Simulation summary

Task: estimate the SG4 result for Cd$_{3}$Hg$_{5}$S$_{7}$Se (No. 156).
Answer: atomic volume 25.7 A^3/atom

Task: estimate the LDA result for Hf$_{2}$Co$_{7}$ (No. 12).
Answer: near-Fermi-level density of states (DOS, window half-width ≈ 0.2 eV) 1.546 states/eV per atom, spin polarisation in the vicinity of the Fermi level -53.11 % and largest on-site spin moment 1.071 μ_B

Task: estimate the mBEEF result for HfPtCuIn (No. 216).
Answer: near-Fermi-level density of states (DOS, window half-width ≈ 0.4 eV) 0.345 states/eV per atom

Q: What does PBEsol+DMFT give for monoclinic NiWO$_{4}$ (+2% biaxial strain in the (010) plane)?
A: The max. long-lived d moment (PM state) is 1.845 μ_B and the maximum equal-time d-shell moment is 1.892 μ_B.

Q: What does r2SCAN give for LiUO3 (R-3c)?
A: The atomic volume is 12.8 A^3/atom.

Task: estimate the r2SCAN result for ScTiPbN (No. 164).
Answer: B$_{0}$ 119 GPa

Q: What does MS-B86bl give for MoPt$_{3}$ (No. 47)?
A: The atomic volume is 14.9 A^3/atom.

Q: What does HLE17 give for HgPb$_{2}$Sn$_{3}$Te$_{5}$Se (No. 8)?
A: The calculated band gap is 0.00 eV.

Q: What does GFN1-xTB (tight binding) give for hcp Pd (P63/mmc)?
A: The atomic volume is 15.9 A^3/atom.
As measured, Pd (Fm-3m) has a volume of 14.75 Å³/atom (diffraction).

Q: What does r2SCAN give for Cd$_{5}$OS$_{4}$ (No. 119)?
A: The unit-cell edge length a is 4.100 Å, the unit-cell edge length c is 27.73 Å, the density is 5.032 g/cm³ and the average nearest-neighbor distance ⟨d$_{NN}$⟩ is 2.453 Å.

Task: estimate the HSE06 result for ordered In$_{0.75}$Ga$_{0.25}$N (No. 156).
Answer: calculated direct gap E$_{g}$,dir 0.959 eV

Task: estimate the MACE-MPA-0 (machine-learned potential) result for Sc$_{3}$Zr$_{2}$Co$_{2}$ (No. 12) (at 8 GPa).
Answer: atomic volume 17.9 A^3/atom

Q: What does SevenNet-l3i5 (machine-learned potential) give for Cu2CdGeSe4 (P1)?
A: The energy relative to the I$\bar{4}$2m ordering is 10.26 meV per atom.

Task: estimate the PBEsol result for LaNiO$_{3}$ (No. 74) (-3% biaxial strain in the (001) plane).
Answer: near-Fermi-level density of states (DOS, window half-width ≈ 0.2 eV) 0.307 states/eV per atom, energy relative to the unstrained structure 19.10 meV per atom and average in-plane stress (σ$_{xx}$ + σ$_{yy}$)/2 (tensile > 0) -9.653 GPa

Task: estimate the r2SCAN result for Y$_{3}$C$_{2}$ (No. 166) (at 0.5 GPa).
Answer: volumetric strain -0.921 %

Q: What does PBEsol give for Ba3Sc4O9 (R-3) (-3% biaxial strain in the (0001) plane, other dimensions held)?
A: The energy relative to the unstrained structure is 28.56 meV per atom and the average in-plane stress (σ$_{xx}$ + σ$_{yy}$)/2 (tensile > 0) is -11.16 GPa.

Task: estimate the PET-OMAD-S (machine-learned potential) result for Ga2AlAs2Sb (P3m1).
Answer: B$_{0}$ 58 GPa

Q: What does PBEsol give for In2VAsO8 (I-4)?
A: The E$_{f}$ is -1.77 eV/atom.

Task: estimate the PET-OMat-S (machine-learned potential) result for RuAl$_{2}$ (No. 139) (-0.75% biaxial strain in the (100) plane).
Answer: energy relative to the unstrained structure 1.378 meV per atom and average in-plane stress (σ$_{xx}$ + σ$_{yy}$)/2 (tensile > 0) -2.141 GPa

Q: What does HSE06+D3(BJ) give for SrBi$_{2}$S$_{4}$ (No. 166)?
A: The E$_{f}$ is -1.03 eV/atom.

Task: estimate the PBEsol result for V$_{2}$CrC$_{2}$ (No. 36).
Answer: atomic volume 9.3 A^3/atom

Task: estimate the TM result for Mg$_{3}$Be$_{3}$Se$_{5}$Te (No. 156).
Answer: calculated direct gap E$_{g}$,dir 2.384 eV

Q: What does LDA give for NpFe$_{2}$Si$_{2}$ (No. 139) (remark: doubtful: the run may have ended in a false, metastable or unconverged electronic or spin state)?
A: The near-Fermi-level density of states (DOS, window half-width ≈ 0.2 eV) is 2.874 states/eV per atom and the largest on-site spin moment is 0.000 μ_B.

Q: What does PBEsol give for Sc$_{9}$Al$_{3}$O$_{2}$ (No. 164) (-1.2% uniaxial strain along [11-20])?
A: The energy relative to the unstrained structure is 1.239 meV per atom and the uniaxial stress (tension positive) is -1.840 GPa.